Simulation summary

ordered Cd₀.₈Hg₀.₂Te (Imm2) by GLLB-SC -> computed smallest direct gap 0.741 eV; vs experimental value: Cd0.8Hg0.2Te (alloy, F-43m): band gap = 1.05 eV (300 K, optical transmission)
B₂NP (R3m) by MS2 -> computed smallest direct gap 1.847 eV
ordered InAs₀.₂₅P₀.₇₅ (P4̄3m) by GW (G0W0 from PBE) -> computed smallest direct gap 0.576 eV
tetragonal ZrOS, -3% uniaxial strain along [110] by GW (G0W0 from PBE) -> computed smallest direct gap 1.538 eV
ordered PbS₀.₃₇₅Se₀.₆₂₅ (Pm), -0.8% biaxial strain in the (001) plane by HSE06 hybrid DFT -> computed smallest direct gap 0.733 eV
ordered Mg₀.₅Zn₀.₅O (R3̄m) by PBE+D3(BJ) -> computed smallest direct gap 2.950 eV; vs experimental value: Mg0.5Zn0.5O (alloy, P63mc): band gap = 4.5 eV (film)
InAl₂N₃ (indium aluminum nitride) (P3m1), -4.5% biaxial strain in the (0001) plane, other dimensions held by GW (G0W0 from PBE) -> computed smallest direct gap 2.166 eV
γ-GaSe (R3m), -1% biaxial strain in the (0001) plane by PBE0@PBE (remark: doubtful: the step to a band edge, which was taken from another method's bands, may not hold here) -> computed smallest direct gap 2.280 eV; vs experimental value: unstrained GaSe (R3m): band gap = 2.0 eV
In3GaP4 (Pmm2), +3% biaxial strain in the (001) plane by GGA-PBE -> computed smallest direct gap 0.558 eV; vs experimental value: In0.75Ga0.25P (P63mc): band gap = 1.6 eV (nanostructure, 10 K, photoluminescence assigned to band-to-band emission)
HfZr3Se8 (P1) by r2SCAN meta-GGA -> computed smallest direct gap 1.055 eV
HfGeO4 (I41/a) by HSE06@PBE -> computed smallest direct gap 5.940 eV
Cd5S3Se2 (R3m) by GGA-PBEsol -> computed smallest direct gap 0.574 eV
Ga₂AlP₃ (gallium aluminum phosphide) (P3m1), -0.5% biaxial strain in the (11-20) plane by GGA-PBE -> computed smallest direct gap 1.777 eV
rock-salt LiF by HSE06 hybrid DFT -> computed smallest direct gap 11.56 eV; vs experimental value: band gap = 13.6 eV (NaCl structure)
ordered Sn₀.₂Si₀.₃Ge₀.₅ (I4̄m2), +1.2% biaxial strain in the (001) plane by HSE06 hybrid DFT -> computed smallest direct gap 0.679 eV
3C-SiC (F-43m), -0.75% uniaxial strain along [110] by GW (G0W0 from PBEsol) -> computed smallest direct gap 5.511 eV; vs experimental value: unstrained SiC (3C, F-43m): smallest direct gap = 6.0 eV (298 K)
Sc₃BiO₆ (scandium bismuth oxide) (R3), +0.5% uniaxial strain along [0001] by HSE06 hybrid DFT -> computed smallest direct gap 4.209 eV
ordered Cd₀.₅Zn₀.₅Se (P3m1) by GW (G0W0 from PBE) -> computed smallest direct gap 1.593 eV; vs experimental value: Cd0.5Zn0.5Se (alloy, F-43m): band gap = 2.1 eV (experimental value quoted from Adachi's 2009 compilation)
Al₃PAs₂ (P3m1), at 3 GPa by revPBE+D3 -> computed smallest direct gap 2.385 eV
ZnSe (zinc selenide) (F4̄3m), on the lattice of ZnS by HSE06@PBE -> computed smallest direct gap 2.894 eV; vs experimental value: unstrained ZnSe (F-43m): band gap = 2.58 eV (298 K)
ScInAlGaN₄ (Imma), -0.8% biaxial strain in the (010) plane by GGA-PBEsol -> computed smallest direct gap 2.054 eV
nitratine (NaNO3) (R-3c), +0.5% uniaxial strain along [11-20] by GGA-PBEsol -> computed smallest direct gap 3.279 eV
Sc₃InGa₂N₆ (scandium indium gallium nitride) (P3m1), -2.4% biaxial strain in the (0001) plane by r2SCAN meta-GGA -> computed smallest direct gap 1.802 eV
zinc-blende ZnS (F4̄3m), +2.25% shear strain between [001] and [110] by r2SCAN meta-GGA -> computed smallest direct gap 2.660 eV; vs experimental value: unstrained ZnS (sphalerite, F-43m): band gap = 3.6 eV
ordered Ge₀.₂₅Si₀.₇₅O₂ (C2), -1.2% biaxial strain in the (001) plane by HSE06@PBE -> computed smallest direct gap 6.856 eV
Zn2GaAl3O8 (Cm) by DFT-LDA -> computed smallest direct gap 2.162 eV
BiNbO₄ (bismuth niobium oxide) (Cmmm) by GW (G0W0 from PBE) -> computed smallest direct gap 2.064 eV; vs experimental value: BiNbO4 (P-1): band gap = 3.36 eV (powder, diffuse reflectance)
ordered Mg₀.₇₅Zn₀.₂₅S (P4/mmm) by r2SCAN meta-GGA -> computed smallest direct gap 2.319 eV
Tl₂Al₂SSe₃ (P3m1), -0.8% uniaxial strain along [1-100] by r²SCAN+rVV10 -> computed smallest direct gap 1.111 eV
GaAl₃AsSb₃ (Cm) by GW (G0W0 from PBE) -> computed smallest direct gap 1.150 eV
InGaAl2N4 (P-42m), +4.5% biaxial strain in the (100) plane, other dimensions held by PBE+D3(BJ) -> computed smallest direct gap 1.452 eV
ordered MgS₀.₅Se₀.₅ (P3m1), at 4 GPa by GGA-PBE -> computed smallest direct gap 3.067 eV